monoclinic Ag₂ZnSnSTe₃ [Cm, monoclinic], (001) biaxial strain, ε = -2% | DFT (r2SCAN) | volume per atom: 29.1 Å³/atom
antiperovskite Co₄N, -1% [001] uniaxial strain | SevenNet-l3i5 (machine-learned potential) | volume per atom: 10.3 Å³/atom
rhombohedral MoS₂ [R3̄m, rhombohedral] | rVV10 | volume per atom: 19.8 Å³/atom; vs expt.: MoS2 (R3m): volume = 17.73 Å³/atom (diffraction)
orthorhombic Zn₂GaMg [Pmma, orthorhombic], +2% [001] uniaxial strain | DFT (r2SCAN) | volume per atom: 16.6 Å³/atom
tetragonal FePd₂Ag [P4/mmm, tetragonal] | SevenNet-0 (machine-learned potential) (remark: doubtful: it relaxed to a cell whose proportions differ from the given one's by over 8%) | volume per atom: 15.3 Å³/atom
tetragonal SrLaCu₂Ge₁₂ [I4/mmm, tetragonal] | DFT (r2SCAN) | volume per atom: 20.6 Å³/atom
rhombohedral LiBi₂NbO₆ [R3, rhombohedral] | DFT (LDA) | volume per atom: 12.6 Å³/atom
cubic WCo₇ [Fm3̄m, cubic] | EAM (force field) | volume per atom: 11.9 Å³/atom